## hexagonal La2O2S in P-3m1, +1.5% biaxial strain in the (0001) plane, other dimensions held
RPBE results
calculated bandgap energy: 3.12 eV

## monoclinic In4AsP3 in Cm, Cm-type order, 46% pairs of dissimilar atoms
PBE0 results
calculated bandgap energy: 1.70 eV

## Cs2S in Pnma
HSE06@PBE results
calculated bandgap energy: 3.32 eV

## trigonal BAlN2 in P3m1
r2SCAN+D4 results
calculated bandgap energy: 4.50 eV

## Ta3NbO10 in Pm
PBE results
calculated bandgap energy: 2.03 eV

## InGaO3 in Cm
PBE0@PBE results
calculated bandgap energy: 3.48 eV
measured: InGaO3 (β-Ga2O3 type, C2/m): band gap = 3.3 eV (approximate)

## tetragonal magnesium yttrium germanide MgY2Ge2 in P4/mbm, biaxially strained by +1.5% in the (100) plane
PBEsol results
calculated bandgap energy: 0.00 eV

## gallium nitride GaN, +3% biaxial strain parallel to (11-20), zero out-of-plane strain
HSE06@PBE results
calculated bandgap energy: 2.33 eV
measured: unstrained GaN (2H, P63mc): band gap = 3.4 eV

## SnCsI2Br perovskite in P4/mmm, Pmmm-type ordering
PBE0@PBE results
calculated bandgap energy: 1.28 eV
measured: SnCsI2Br (phase not stated): optical gap = 1.37 eV (Tauc plot)

## hexagonal Ag2Ba2CTe in P-6m2, constrained to the Ba2Ag2CSe lattice
PBE results
remark: doubtful: the gap is so narrow that the bands may be crossed or inverted
calculated bandgap energy: 0.09 eV

## PtFe in R-3m
r2SCAN results
remark: not the ground state
calculated bandgap energy: 0.00 eV
measured: PtFe (P4/mmm): band gap = 0 eV (metallic, no gap)

## KRbFBr in Pmmm, at 2 GPa
PBE results
calculated bandgap energy: 4.83 eV

## orthorhombic gold scandium zirconium oxide AuScZr2O6 in Pmm2
PBE results
calculated bandgap energy: 1.52 eV

## stishovite (SiO2) in P42/mnm
PBE+D3(BJ) results
calculated bandgap energy: 5.13 eV
measured: optical gap = 8.75 eV (single crystal, 290 K, optical absorption threshold)

## cubic perovskite ZrBaO3, +4.5% biaxial strain parallel to (001), zero out-of-plane strain
HSE06@PBE results
calculated bandgap energy: 4.62 eV
measured: unstrained ZrBaO3 (cubic perovskite, Pm-3m): band gap = 5.3 eV

## trigonal MoWSi2C4 in P3m1
LAK results
calculated bandgap energy: 0.00 eV

## monoclinic tin magnesium oxide SnMgO2 in P21/m
r2SCAN results
calculated bandgap energy: 2.17 eV

## ScIn2GaO6 in R3, +1.5% biaxial strain in the (0001) plane
HSE06 results
calculated bandgap energy: 3.79 eV

## CuAu-ordered AlGaAs2
GW (G0W0@PBE) results
calculated bandgap energy: 1.88 eV

## wurtzite AlP, [1-100] axis strained uniaxially by +1%
BLYP results
calculated bandgap energy: 2.11 eV
measured: unstrained AlP (phase not stated): band gap = 2.45 eV (approximate)

## cubic TiSrO3, biaxially strained by -0.75% in the (001) plane
HSE06 results
calculated bandgap energy: 3.33 eV
measured: unstrained TiSrO3 (cubic perovskite, Pm-3m): band gap = 3.2 eV

## orthorhombic InBAsSb in Pmm2
PBE+D4 results
calculated bandgap energy: 0.00 eV

## hexagonal lead antimonide PbSb in P-6m2
PBE results
calculated bandgap energy: 0.00 eV
measured: PbSb (phase not stated): band gap = 0 eV (a metal, no gap)

## Bi5SbS9, two-dimensional (2D) nanosheet, +2% in-plane biaxial strain
HSE03 results
calculated bandgap energy: 1.12 eV

## orthorhombic Mn-Fe compound Mn3Fe5 in Cmm2, shear strain of +6.75% between the [100] and [001] directions
LDA results
calculated bandgap energy: 0.00 eV

## rhombohedral zinc indium scandium oxide Zn3InScO6 in R3m
PBEsol results
calculated bandgap energy: 1.32 eV

## rhombohedral calcium titanium sulfide CaTi4S8 in R-3m
LDA results
calculated bandgap energy: 0.00 eV

## MAX-phase AlTi2N, biaxially strained by -0.8% in the (0001) plane
r2SCAN results
calculated bandgap energy: 0.00 eV
measured: unstrained AlTi2N (MAX phase, P63/mmc): band gap = 0 eV (a metal, no gap)

## hexagonal thallium gallium sulfide TlGaS2 in P-6m2
HSE06@PBE results
calculated bandgap energy: 1.10 eV
measured: TlGaS2 (C2/c): band gap = 2.45 eV (direct)

## HfZrSn2Se8 in C2, -1% biaxial strain in the (010) plane
HSE06@PBE results
remark: doubtful: the step to a band edge, which was taken from another method's bands, may not hold here
calculated bandgap energy: 1.68 eV

## MgZnPI in P3m1, at 4 GPa
PBE results
calculated bandgap energy: 0.99 eV

## niobium tungsten rhenium sulfide NbWReS6, two-dimensional (2D) nanosheet
GLLB-SC results
calculated bandgap energy: 1.85 eV